DFT results

| Formula | Space group | Case | Theory | Remark | Result | lab value |
|---|---|---|---|---|---|---|
| monoclinic W2Mo2Se3Te5 | Pm | uniaxial [010] strain of +0.5% | r²SCAN+rVV10 | - | mean atomic volume 24.4 Å3/atom | - |
| 2H-silver gallium oxide | P6_3/mmc | - | HSE06@PBE | - | calculated band gap 1.76 eV | AgGaO2 (β, cristobalite type): band gap = 2.18 eV |
| rhombohedral ordered Ge0.1Si0.9 | R3m | - | DFT-LDA | - | lowest ω_opt(Γ) (< 0 if imaginary) 69.59 cm^-1 | - |
| orthorhombic Li2MnAlF7 | Imma | - | PBE+U | - | mean atomic volume 12.1 Å3/atom | - |
| rhombohedral BiInGa2O6 | R-3 | ordered R-3 structure with 0% unlike-atom pairs | DFT (PBE) | - | energy relative to the R3 ordering -27.48 meV/atom | - |
| ZrMoN2 | P-6m2 | at 7.5 GPa | DFT (PBEsol) | - | cell length a 2.957 angstrom; unit-cell parameter c 5.531 angstrom; density ρ 8.534 g/cc; average nearest-neighbor distance 2.163 angstrom | - |
| TiMoTe4 | P21/m | -1.5% biaxial strain in the (001) plane | DFT-LDA | - | electronic density of states near the Fermi level (within about 0.4 eV) 0.463 states/eV per atom; E(ε) − E(0) 5.030 meV/atom; mean in-plane stress (negative in compression) -2.065 GPa | - |
| CuPt-ordered Ga0.5Al0.5As | - | under an applied pressure of 0.5 GPa | GW (G0W0@PBEsol) | - | calculated band gap 1.50 eV | - |
| monoclinic ordered Sn0.75Ge0.25O | C2/m | uniaxial [001] strain of +3% | DFT (PBEsol) | doubtful: the gap is so narrow that the bands may be inverted | direction-averaged hole mass mh (harmonic mean) 2.163 m_0 | - |
| SnGeSSe | - | freestanding sheet | HSEsol | doubtful | electron affinity 3.73 eV | - |
| tetragonal TiNbO4 | P-42_1m | - | DFT (PBEsol) | doubtful: it includes the strain energy of another functional's geometry | formation energy -2.81 eV atom⁻¹ | - |
| tetragonal silver(II) oxide (AgO) | P4_2/mmc | (001) biaxial strain, ε = -1.6% | DFT (PBE) | - | mean atomic volume 15.0 Å3/atom | unstrained AgO (C2/c): volume = 13.33 Å³/atom (diffraction) |
| tetragonal Ti2CoCu | P4/mmm | - | r2SCAN meta-GGA | - | electronic density of states near the Fermi level (within about 0.2 eV) 1.234 states/eV per atom; Fermi velocity averaged over the Fermi surface 2.436 10⁵ m/s | - |
| tetragonal BaAl2HfO6 | P4/mmm | - | r2SCAN meta-GGA | - | calculated band gap 2.47 eV | - |
| tetragonal KTiO3 | P4mm | - | r2SCAN meta-GGA | - | electronic density of states near the Fermi level (within about 0.2 eV) 0.504 states/eV per atom | - |
| tetragonal LaNi2Ge2 | I4/mmm | - | DFT-LDA | - | mean atomic volume 16.6 Å3/atom | - |